With r2SCAN meta-GGA, we obtain for TiBeB (P63/mmc) a theoretical density of 3.87 g cm⁻³, a formation energy with respect to competing phases of 97 meV per atom, a cohesive energy per atom of 5.48 eV atom⁻¹ and a DOS(E_F) of 0.45 per eV per atom.
With r²SCAN+rVV10, we obtain for monoclinic Cs₂CdBr₂Cl₂ (P2₁/m) a volume of 37 A^3/atom.
Calculations on tetragonal Ni₆PdPt intermetallic (P4/mmm) with DFT (PBE) yield a volume of 12 A^3/atom.
With DFT (PBE), we obtain for hexagonal YGa₂ intermetallic (P6/mmm) a magnetization M of 0.0 μB per atom.
Calculations on orthorhombic BeHF (Cmcm) with r²SCAN+rVV10 yield a calculated smallest direct bandgap minus fundamental bandgap of an isolated layer of 0.20 eV, a monolayer ionization potential of 8.03 eV, a ΔE_vac across an isolated layer of 0.00 eV, a calculated E_g(monolayer) − E_g(bulk) of 0.49 eV and a 2D magnetization M_2D of a freestanding layer of 0 μB per nm².
With r2SCAN meta-GGA, we obtain for TiAl3-type VPt₃ a volume of 15 A^3/atom. When it is measured, the volume is 14.36 Å³/atom (diffraction).
With r²SCAN+U, we obtain for rhombohedral calcium iron oxide Ca₄FeO₅ (R3̄m) a theoretical density of 3.80 g cm⁻³ and a formation energy with respect to competing phases of 27 meV per atom.
With DFT (PBE), we obtain for orthorhombic cesium yttrium zinc selenide CsYZnSe₃ (Cmcm) a magnetization M of 0.0 μB per atom.
Calculations on CoB2 (Pnma) with r2SCAN meta-GGA yield a calculated band gap E_g of 0.0 eV.
Calculations on trigonal Ni₂Ta₆C₃S₆ (P3̄m1) with r²SCAN+rVV10 yield a volume of 14 A^3/atom.
With HSE06 hybrid DFT, we obtain for orthorhombic Na₂TeO₄ (sodium tellurate(VI)) (Pbcn) a calculated band gap E_g of 3.9 eV.
With r2SCAN meta-GGA, we obtain for orthorhombic AgHSe (Ama2) an E_form of -0.1 eV atom⁻¹.
Calculations on rhombohedral rubidium ruthenium bromide RbRuBr₆ (R3̄m) (transition: Néel) with r²SCAN linear response yield a Weiss temperature from linear-response exchange parameters of -116 K, a magnon bandwidth from linear-response theory of 21 meV and a magnon velocity from linear response of 9.8 km s⁻¹.
Calculations on Li2SrOs2O7 (I4/mmm) (element: Os) with PBEsol+U+V yield a mean Hubbard parameter U from linear-response calculations of 4.63 eV, an average metal–ligand intersite Hubbard V from linear response of 1.33 eV and a fraction of d character at the top of the valence band in PBEsol+U+V of 31 %.
Calculations on V7O8 (C2) with r²SCAN+U yield a magnetization M of 0.2 μB per atom.
With HSE06 hybrid DFT, we obtain for KLaSe2 (R-3m) a calculated band gap E_g of 3.0 eV.
With r2SCAN meta-GGA, we obtain for Li7Zr2Tl3 (I4/mmm) an E_form of -0.1 eV atom⁻¹.
Calculations on Ti3MoB2 (Amm2) with r2SCAN meta-GGA yield an E_form of -0.6 eV atom⁻¹.
Calculations on tetragonal cesium calcium bromide Cs₂CaBr₄ (P4/mmm) with DD-r²SCANH with spin-orbit coupling yield an E_g^dir − E_g (DD-r2SCANH) of 0.00 eV.
With r2SCAN meta-GGA, we obtain for trigonal HfZrTi₄ intermetallic (P3m1) a volume of 19 A^3/atom.
Calculations on RbSbTe2 (P63/mmc) with HSE06 hybrid DFT yield a calculated band gap E_g of 1.1 eV.
Calculations on La2MgGeO6 (R-3) with HSE06 hybrid DFT yield a calculated minimum vertical gap between the valence and conduction bands of 6.11 eV.
Calculations on monoclinic rubidium chromium chloride RbCrCl₃ (C2/c) with r²SCAN+U yield a maximum atomic magnetic moment μ_max of 3.43 μB, a spontaneous magnetization of 0.00 T and a lowest energy among non-FM spin configurations, referenced to FM of -32 meV per magnetic atom.
With r2SCAN meta-GGA, we obtain for tetragonal protactinium platinum silicide PaPtSi (I4₁md) a theoretical density of 12.70 g cm⁻³, a cohesive energy per atom of 6.61 eV atom⁻¹ and a DOS(E_F) of 1.022 per eV per atom.